At the r2SCAN meta-GGA level, Cd<sub>3</sub>HgF<sub>8</sub> (space group Pm, no. 6) shows an atomic volume of 12 Å^3/atom.
According to HSE06 hybrid DFT, 9R Cu has an atomic volume of 12 Å^3/atom. Experiment gives Cu (Fm-3m) a volume of 11.79 Å³/atom (293 K, diffraction).
According to MACE-MPA-0 (machine-learned potential), CaScAs (space group P4/nmm) has an atomic volume of 24 Å^3/atom.
According to optB88-vdW, Pt<sub>3</sub>Se<sub>4</sub>S<sub>2</sub> (space group C2/m, no. 12) has an atomic volume of 21 Å^3/atom.
According to HSE06 hybrid DFT, BaAgGa3 (space group I4mm) has an atomic volume of 23 Å^3/atom.
At the HSE06 hybrid DFT level, K<sub>2</sub>ZnSe<sub>2</sub> (space group Immm, no. 71) shows an atomic volume of 29 Å^3/atom.
According to GAM, Sc<sub>2</sub>O<sub>2</sub>Se (space group P-3m1, no. 164) has an atomic volume of 15 Å^3/atom.
According to r2SCAN meta-GGA, LiAlSe2 (space group P-4m2) has an atomic volume of 23 Å^3/atom.
According to r2SCAN meta-GGA, SnGeSeTe (space group P4mm, no. 99) (pressure: 3 GPa) (remark: doubtful: the cells may differ in a second way, such as a distortion that only some of them made, so their differences needn't come from the stated change) has an atomic volume of 27 Å^3/atom.
According to r2SCAN meta-GGA, La<sub>2</sub>Zn<sub>2</sub>PSbO<sub>2</sub> (space group P4mm, no. 99) has an atomic volume of 20 Å^3/atom.
At the revTPSS level, V<sub>2</sub>CGe (space group P6<sub>3</sub>/mmc, no. 194) (pressure: 9 GPa) shows an atomic volume of 11 Å^3/atom.
At the DFT (PBEsol) level, SrHg2Al2 (space group Fmmm) shows an atomic volume of 23 Å^3/atom.
At the r²SCAN+D3(BJ)-ATM level, double perovskite Ba<sub>2</sub>ScNbO<sub>6</sub> shows an atomic volume of 14 Å^3/atom.
At the PET-OMat-S+D3(BJ) (machine-learned potential) level, NaLiSe (space group P4/nmm) shows an atomic volume of 19 Å^3/atom.
According to optB88-vdW, Zr<sub>6</sub>HfAl (space group P-6m2, no. 187) has an atomic volume of 22 Å^3/atom.
At the r2SCAN meta-GGA level, Cs<sub>2</sub>Te (space group Fm-3m, no. 225) shows an atomic volume of 60 Å^3/atom.
At the PET-OMat-S (machine-learned potential) level, ErPtP (space group F-43m) shows an atomic volume of 21 Å^3/atom.
At the vdW-DF3-opt1 level, BaSrZr2O6 (space group R3) shows an atomic volume of 15 Å^3/atom.
According to DFT-LDA, Ba2CuAu (space group R3m) has an atomic volume of 35 Å^3/atom.
According to DFT (PBEsol), WNi<sub>3</sub>In<sub>2</sub> (space group P4/mmm, no. 123) has an atomic volume of 14 Å^3/atom.
According to r²SCAN+rVV10, Si2SSe3 (space group Cm) has an atomic volume of 27 Å^3/atom.
According to HSE06 hybrid DFT, HfZrW<sub>4</sub> (space group F-43m, no. 216) has an atomic volume of 18 Å^3/atom.
At the MACE-MPA-0 (machine-learned potential) level, La<sub>2</sub>Ni<sub>2</sub>AsSb (space group Amm2, no. 38) shows an atomic volume of 22 Å^3/atom.
According to r2SCAN meta-GGA, AlB5N6 (space group P3m1) has an atomic volume of 7 Å^3/atom.